First-principles data

Ruddlesden-Popper Ba₃Zr₂S₇ (I4/mmm), -0.8% (001) biaxial strain
functional: PET-MAD-S 1.6 (machine-learned potential)
volume: 26.6 Å³ per atom
experiment: unstrained Ba3Zr2S7 (I4/mmm): volume 26.55 Å³/atom (295 K, diffraction)

Al₆PAs₂Sb₃ (P3m1)
functional: r2SCAN
volume: 25.6 Å³ per atom

PtRuNi₂Si₄ (Pm)
functional: MACE-MPA-0 (machine-learned potential)
volume: 13.4 Å³ per atom

Cd₂SO (P4/mmm), -1% (110) biaxial strain
functional: PBE
volume: 17.1 Å³ per atom

rutile SnO2 (P42/mnm)
functional: WC
volume: 12.6 Å³ per atom
experiment: volume 11.92 Å³/atom (diffraction)

ScInGa₂N₄ (R3m)
functional: MACE-MPA-0 (machine-learned potential)
volume: 11.0 Å³ per atom

Ir₂Cu₃Al₃ (P-6m2), pressure: 4 GPa
functional: PET-OMAD-S (machine-learned potential)
volume: 14.0 Å³ per atom

Sn₂Ge₂SSe₃ (Pm), pressure: 3 GPa
functional: r²SCAN+rVV10
volume: 23.0 Å³ per atom